optPBE-vdW run on GeO2 in I4_1/amd finished: volume = 10.9 Å^3/atom [lab value: GeO2 (P42/mnm): volume 9.23 Å³/atom (diffraction)]